Calculated properties

SnCdK2Br6 (space group #146)
functional: evGW0@r2SCAN
computed smallest direct gap: 3.979 eV

C15 Co2Zr
functional: GGA-PBEsol
lowest q = 0 optical phonon frequency ν_opt (minus sign if imaginary): 105.4 cm^-1

AgIr8 (space group #139)
functional: HSE
electronic density of states near the Fermi level (within about 0.2 eV): 0.662 states/eV per atom

CdMg2S2Te (space group #36)
functional: HSE
volume per atom: 26.5 Å^3/atom

V2CTe (space group P63/mmc)
functional: PET-MAD-S 1.6 (machine-learned potential)
second-order elastic constant C44: 69.33 GPa
Poisson's ratio (Voigt–Reuss–Hill average): 0.298
longitudinal sound speed in the polycrystalline material: 5.918 km/s
vt (polycrystal): 3.173 km/s
Debye characteristic temperature from elastic data: 438.1 K

GaWCl6 (space group #216)
functional: PBEsol+SOC
electronic density of states near the Fermi level (within about 0.2 eV): 0.803 states/eV per atom

La4SeS4 (space group #12)
functional: r²SCAN
ΔEf: -2.40 eV/atom

In2Ba3O6 (space group #139), +0.75% [100] uniaxial strain
functional: GGA-PBEsol
volume per atom: 17.1 Å^3/atom
lab value: unstrained In2Ba3O6 (I4/mmm): volume = 17.29 Å³/atom (diffraction)